When W₃Fe₅ (space group P4/mmm, #123) is calculated with HSE06, the calculated band gap is 0.00 eV.
We ran DD-RSH-CAM on LaLiOSe (space group P4/nmm, #129) and found that its calculated band gap is 4.33 eV.
When Ba₂Ca₄Se₅S (space group C2, #5) is calculated with GW (G0W0 from r²SCAN), the calculated band gap is 3.65 eV.
When Zr₃RhIn₃Ge₂ (space group P-62m, #189) is calculated with HSE06, the calculated band gap is 0.00 eV.
When AlPbO₃ (space group P-31m, #162) (on the lattice of AlGeO3) is calculated with LAK, the calculated band gap is 1.71 eV.
When TiPS (space group Immm, #71) is calculated with WC, the calculated band gap is 0.00 eV.
We ran HSE06 on BeGeN₂ (space group I-42d, #122) (+1.6% biaxial strain in the (100) plane, other dimensions held) and found that its calculated band gap is 4.33 eV. In experiments on unstrained BeGeN2 (Pmc21), the band gap is 4.9 eV (powder, diffuse reflectance).
When Be₂Hg₄TeSe₅ (space group Cm, #8) (-3% biaxial strain in the (001) plane) is calculated with HSE06, the calculated band gap is 0.99 eV.
When Ru₅Al (space group P-62m, #189) is calculated with HSE06, the calculated band gap is 0.00 eV.
When BaAsF (space group Cmcm, #63) is calculated with HSE06, the calculated band gap is 0.00 eV.
When SrCu3S2O2 (space group Amm2) is calculated with HSE06 (remark: doubtful: it relaxed to a cell whose proportions differ from the given one's by over 8%), the calculated band gap is 0.00 eV.
We ran r2SCAN on VAl (space group Cmcm, #63) and found that its calculated band gap is 0.00 eV.
We ran DD-RSH-CAM on Ag₄Au₂TaNbSe₃S₅ (space group Pm, #6) and found that its calculated band gap is 2.73 eV.
When L21 NbRu₂Al is calculated with WC, the calculated band gap is 0.00 eV.
When GaBiO4 (space group Cmmm) is calculated with HISS, the calculated band gap is 2.25 eV.
When Hg₃S₂Se (space group Cmc2₁, #36) is calculated with rev-vdW-DF2, the calculated band gap is 0.00 eV.
When MgNaAgSnS4 (space group I-4) (+2.4% uniaxial strain along [001], other dimensions held) is calculated with HSE06, the calculated band gap is 2.55 eV.
We ran r2SCAN on KNbO3 (space group R-3) and found that its calculated band gap is 4.42 eV.
When Tl₂Se (space group P-3m1, #164) (on the lattice of In2Se) is calculated with HSE03, the calculated band gap is 0.00 eV.
When Li₂AgF₃ (space group Immm, #71) is calculated with HSE06, the calculated band gap is 3.54 eV.
When BiAsSe2Te (space group P21/m) (at 3 GPa) is calculated with vdW-DF2 (remark: doubtful: the gap is so narrow that the bands may be crossed or inverted), the calculated band gap is 0.14 eV.
When NaTlCdS₂ (space group C2/m, #12) is calculated with evGW0@PBEsol, the calculated band gap is 2.02 eV.
When orthorhombic BaSi2 (space group Pnma) (+1.5% uniaxial strain along [001]) is calculated with DD-r²SCANH, the calculated band gap is 1.41 eV. As measured, unstrained BaSi2 (orthorhombic BaSi2 type, Pnma) has a band gap of 1.3 eV (300 K, indirect).
We ran LDA on TiGaSi (space group Cmcm, #63) and found that its calculated band gap is 0.00 eV.
When B3P2Sb (space group Imm2) is calculated with GAM, the calculated band gap is 0.74 eV.
When BeCd₃S₂Te₂ (space group Cm, #8) is calculated with vdW-DF3-opt1, the calculated band gap is 0.74 eV.
When AlBP₂ (space group Pmn2₁, #31) is calculated with HSE06, the calculated band gap is 1.30 eV.
When AuCd-type MoPt (+0.5% uniaxial strain along [001]) is calculated with LAK, the calculated band gap is 0.00 eV.
We ran sX-LDA on Pd4Se3S5 (space group P3m1) and found that its calculated band gap is 0.00 eV.
When LaBiO₂I₂ (space group P4mm, #99) is calculated with DD-r²SCANH, the calculated band gap is 2.73 eV.
When Ag₃In₂GaO₆ (space group C2/m, #12) is calculated with r²SCAN+D4, the calculated band gap is 0.84 eV.
We ran EV93 on AlBN₂ (space group P3m1, #156) (+1% biaxial strain in the (0001) plane) and found that its calculated band gap is 4.75 eV.